DFT results

We ran DFT-HSE06 on the point defect As$_{O}$ (next to 2 Cd and 2 Zn) in CdZn$_4$O$_5$ (No. 44) (1 of 15 replaced) and found that its calculated widest DOS gap near the Fermi level E$_F$ is 0.987 eV and its calculated E$_{gap}$ (HOMO-LUMO) is 0.987 eV.

We ran r2SCAN+rVV10 on the point defect Pt$_{Zr}$ in monoclinic zirconium oxide (1 of 8 replaced) and found that its calculated widest DOS gap near the Fermi level E$_F$ is 2.585 eV and its calculated E$_{gap}$ (HOMO-LUMO) is 2.585 eV. Experiment gives undoped ZrO2 (P21/c) a band gap of 5.5 eV.